First-principles data

| Formula | Space group | Case | Functional | Remark | Result | observed |
|---|---|---|---|---|---|---|
| TaTiCN | R3m | - | PBE | doubtful: it includes the strain energy of another functional's geometry | E_f -1.23 eV per atom | - |
| L12 FeNi3 | - | (111)-oriented surface, 8.1-Å-thick slab | PW91 | - | magnetization M 1.17 μB per atom | - |
| PtSnS2Se2 | Pm | freestanding sheet, 2-layer-thick film | optB88-vdW | doubtful | ionization potential 5.51 eV | - |
| Ga2Al3P3As2 | Imm2 | neutral P interstitial, 30-atom cell, from the pure elements | MS2 | doubtful: it includes the strain energy of another functional's geometry | defect formation enthalpy ΔHf 3.17 eV | - |
| Ti2CaSrO6 | I-42m | (100)-oriented surface, 5.5-Å-thick slab | r²SCAN | - | ionization potential 5.83 eV | - |
| MoNbTa2C3 | Pm | - | PET-OMat-S (machine-learned potential) | - | Hill shear modulus 115.4 GPa; Young's modulus (Voigt–Reuss–Hill average) 302.3 GPa; highest Gamma-point phonon wavenumber of the calculated cell 684.2 cm-1; mixing energy relative to Ta2Nb2C3 and Ta2Mo2C3 in the R3m structure -1.123 meV/atom | - |
| lithium thiogallate (LiGaS2) | I-42d | - | MS2 | - | me* 0.38 m0 | - |
| rutile titanium dioxide | P4_2/mnm | neutral interstitial carbon, supercell of 24 atoms | PBEsol | - | greatest distance moved by any host atom 1.433 angstrom | - |
| PdSeS | P2_1/c | neutral selenium monovacancy, 24-atom supercell, referenced to the pure elements | rev-vdW-DF2 | - | defect formation enthalpy ΔHf 1.63 eV | - |
| Cd3F2Cl4 | I4/mmm | - | PBEsol | - | orientationally averaged electronic relative permittivity εr,∞ 2.908 | - |
| Cu2NiO4 | Imma | - | PBEsol | - | average nearest-neighbor distance around Cu (CN = 4) 1.925 angstrom | - |
| Li2TiF6 | P42/mnm | Fe substituting for Ti, 1 in 4 | r2SCAN+rVV10 | - | net magnetic moment of the simulation cell (spin only) 4 Bohr magnetons; maximum spin magnetic moment on a single atom 3.159 Bohr magnetons | - |
| SnGe | R-3m | (0001)-oriented surface, d_slab = 21.5 Å, hydrogen termination | PBEsol | doubtful: it includes the strain energy of another functional's geometry | surface formation energy with respect to the bulk and H2 molecules 0.438 J m-2 | - |
| WTe2 | Pmn21 | sheet, 1 layer | PBE+D3(BJ) | - | work function 4.36 eV | WTe2 (Pmn21): work function 4.9 eV ((001) face, laser ARPES) |
| NbTiSi4 | P2_1/m | - | PBEsol | - | E_f -0.58 eV per atom | - |
| NbVC2 | R-3m | (10-10)-oriented surface, 3.5-Å-thick slab | PBE | - | mean nearest-neighbor separation 2.037 angstrom; film thickness measured between the outermost atomic centers 2.218 angstrom; minimum interatomic distance 1.989 angstrom | - |
| C49 zirconium disilicide | - | (001)-oriented surface, 3.7-Å-thick slab | PBE | - | work function 4.19 eV | ZrSi2 (Cmcm): work function 3.8 eV (298 K) |
| molybdenum disulfide (MoS2) | - | freestanding sheet, biaxially strained in-plane by +1.2% | revTPSS | - | calculated width of the largest electronic gap close to EF 1.595 eV; calculated energy separation between the highest filled and lowest empty states 1.595 eV | - |
| Sr-122 (SrFe2As2) | I4/mmm | (101)-oriented surface, 3.8-Å-thick slab | r²SCAN | - | density of states N(E) averaged over approximately EF ± 0.2 eV 0.320 states/eV per atom; spin polarization P close to the Fermi level 14.14 %; maximum spin magnetic moment on a single atom 2.591 Bohr magnetons | - |
| tetragonal Ni2BaAs2 | - | substitutional phosphorus impurity at the arsenic site, 25% P substitution | PBEsol | - | lattice constant a 4.050 angstrom; lattice parameter c 11.57 angstrom; average bond length at the dopant site (4 nearest neighbors) 2.204 angstrom; relative variation of the volume per atom -1.782 % | - |
| beta-MnNi | - | (110)-oriented surface, 8.1-Å-thick slab | PBEsol | - | magnetization M 2.15 μB per atom | - |
| Ti2ZrO | Cmmm | - | WC | - | density of states N(E) averaged over approximately EF ± 0.4 eV 0.764 states/eV per atom | - |
| antimony selenide (Sb2Se3) | Pnma | substitutional titanium impurity at the antimony site (6-fold site), 12.5% Ti substitution | B3LYP | - | calculated energy separation between the highest filled and lowest empty states 0.802 eV; net magnetic moment of the simulation cell (spin only) 1 Bohr magnetons; maximum spin magnetic moment on a single atom 0.911 Bohr magnetons | - |
| ScAgP2S6 | P-31c | - | LDA | - | me* 1.88 m0 | - |